Simulation summary

- cubic perovskite lanthanum aluminum oxide, +1.6% biaxial strain parallel to (001): DFT-PBE cell volume per atom 11 Å3/atom; vs experiment: unstrained LaAlO3 (Pm-3m): volume = 11.11 Å³/atom (diffraction)
- Ti2BiLiO6 [R3], +3% biaxial strain parallel to (0001): GLLB-SC directionally averaged hole effective mass (harmonic mean) 2.120 mₑ
- Al4P3As [Amm2]: HSE06@PBE calculated band gap 2.0 eV
- Ni3Ag [Fm-3m]: PET-OMat-S (machine-learned potential) cell volume per atom 13 Å3/atom
- Mo2W2Se7Te [Cm], (100) biaxial strain, ε∥ = +1.5%, ε⊥ = 0: r²SCAN+rVV10 energy relative to the unstrained structure 6.477 meV per atom, average in-plane stress (tensile positive) 3.161 GPa
- CrPSe4, isolated sheet, isotropic in-plane strain of +1.5%: DFT-HSE06 highest spin magnetic moment among all atomic sites 3.141 μB
- Sr2ScNbO6 [I4/m], +3% uniaxial strain along [100], other dimensions held: DFT-PBEsol calculated lowest direct bandgap 2.946 eV
- SnSiO4 [Cmmm], +2.4% biaxial strain parallel to (010): DFT-PBEsol unit cell dimension a 6.429 Å, lattice parameter b 6.402 Å, unit-cell parameter c 3.027 Å, calculated density 5.618 g/cc, average nearest-neighbor distance 1.881 Å, shortest O nearest-neighbour distance 1.814 Å
- Al4PAs3 [Cm], -1.5% biaxial strain parallel to (001): DFT-PBEsol directionally averaged hole effective mass (harmonic mean) 0.343 mₑ, energy relative to the unstrained structure 4.327 meV per atom, average in-plane stress (tensile positive) -2.067 GPa
- AuPd3 [Pm-3m], on the lattice of AuCu3: MACE-MPA-0 (machine-learned potential) lowest zone-centre optic mode frequency (negative when imaginary) 164.4 cm-1
- NbWMo2S8 [Pmm2], -1% biaxial strain in the (010) plane: r²SCAN+D3(BJ) calculated band gap 0.0 eV
- L12 triiron aluminide: vdW-DF cell volume per atom 13 Å3/atom
- SrSnSe3 [Pnma]: HSE06@PBE calculated band gap 0.8 eV
- Au2PdPt [P2/m], uniaxial strain ε = +0.75% along [100]: DFT-PBEsol cell volume per atom 16 Å3/atom
- Ru4GeSi3 [R3]: r²SCAN+rVV10 (remark: doubtful: the gap is so narrow that the bands may be inverted) me* 1.20 mₑ
- CdBa3P2O [P4/mmm]: DFT-PBE cell volume per atom 33 Å3/atom
- NaInO2 (sodium indate) [R-3m], at the lattice parameters of AgInO2: DFT-PBEsol lowest zone-centre optic mode frequency (negative when imaginary) -138.9 cm-1
- Mn2As [P4/nmm], -2.4% uniaxial strain along [110]: DFT-PBEsol magnetization M 1.6 μ_B/atom
- Ga2Sb2PAs3 [Cm]: PET-OMat-S (machine-learned potential) (remark: without LO-TO splitting) ω_max(Γ) 316 cm-1
- Al2GaB3Sb6 [P3m1]: AM05 cell volume per atom 23 Å3/atom
- NiFeMn2 [P4mm], uniaxial strain ε = +4.5% along [100]: DFT-r2SCAN N(E) within ~0.2 eV of EF 1.123 states/eV per atom, mean Fermi velocity ⟨vF⟩ 2.374 10⁵ m/s, spin polarization near EF 6.95 %, highest spin magnetic moment among all atomic sites 3.177 μB
- NiCo2Fe [C2/m]: DFT-PBEsol magnetization M 1.6 μ_B/atom
- MgCd2Te3 [I-4m2]: PET-OMat-S+D3(BJ) (machine-learned potential) cell volume per atom 34 Å3/atom
- hcp nickel [P63/mmc], +1.5% biaxial strain parallel to (0001): PET-OMat-S (machine-learned potential) energy relative to the unstrained structure 5.683 meV per atom, average in-plane stress (tensile positive) 5.351 GPa
- WS2 [P63/mmc], +3.6% biaxial strain in the (0001) plane, other dimensions held: MS2 calculated lowest direct bandgap 1.490 eV; vs experiment: unstrained WS2 (P63/mmc): smallest direct gap = 1.98 eV (300 K, A exciton transition energy, exciton binding not added)
- SnZrSr2O6 [Fm-3m]: DFT-r2SCAN calculated band gap 5.0 eV
- KAuO2 [Cmcm]: MACE-MPA-0 (machine-learned potential) cell volume per atom 21 Å3/atom; vs experiment: KAuO2 (Pmmm): volume = 15.75 Å³/atom (diffraction)
- ZnO [P42/mnm]: PET-OMat-S (machine-learned potential) (remark: without LO-TO splitting) ω_max(Γ) 553 cm-1; vs experiment: ZnO (P63mc): highest zone-centre phonon = 551.7 cm⁻¹ (single crystal, 10 K, inelastic neutron scattering)
- Sn6SiC5 [Cm]: PET-OMAD-S (machine-learned potential) (remark: without LO-TO splitting) ω_max(Γ) 1577 cm-1
- W3Ta2N5 [Cm], +3% biaxial strain parallel to (010): MACE-MPA-0 (machine-learned potential) cell volume per atom 11 Å3/atom
- InAlSb2 [R3m]: DFT-PBE calculated band gap 0.7 eV
- Bi (elemental bismuth) [P63/mmc]: DFT-PBEsol calculated density 11.54 g/cc, average nearest-neighbor distance 3.456 Å, unit cell dimension a 3.526 Å, unit-cell parameter c 5.585 Å, min. NN distance for Bi 3.456 Å; vs experiment: Bi (rhombohedral, R-3m): density = 9.8 g/cm³ (298 K)